Calculated properties

## sulvanite-type copper tantalum sulfide
HSE06 results
calculated band gap: 2.93 eV
expt.: band gap = 2.83 eV (powder, optical spectroscopy)

## AlO$_{6}$Sc$_{3}$ [Ia$\bar{3}$]
HSE06 results
calculated band gap: 4.85 eV

## orthorhombic calcium metagermanate perovskite
HSE06 results
calculated band gap: 3.89 eV

## NaNb3O6 [Immm]
HSE06 results
calculated band gap: 0.16 eV

## As$_{4}$Ca$_{5}$P$_{4}$ [C2/m]
HSE06 results
calculated band gap: 1.66 eV

## BaGe$_{2}$Pt$_{5}$ [Immm]
r2SCAN results
calculated band gap: 0.00 eV

## AsIn$_{3}$Se$_{3}$ [Cm]
r²SCAN+rVV10 results
calculated band gap: 0.44 eV

## aluminium arsenide
HSE06 with spin-orbit coupling results
calculated band gap: 1.98 eV
expt.: band gap = 2.2 eV (zinc blende, 300 K)

## GaAl2Te3 [C2/m]
HSE06 results
calculated band gap: 1.99 eV

## Se$_{4}$SnZn$_{2}$ [I$\bar{4}$]
r2SCAN results
calculated band gap: 1.24 eV

## mercury(I) fluoride [I4/mmm]
HSE06 results
calculated band gap: 2.16 eV

## ordered ZnTe$_{0.5}$Se$_{0.5}$ [P$\bar{4}$m2]
DD-r²SCANH with spin-orbit coupling results
calculated band gap: 2.03 eV
expt.: ZnTe0.5Se0.5 (alloy, F-43m): band gap = 2.12 eV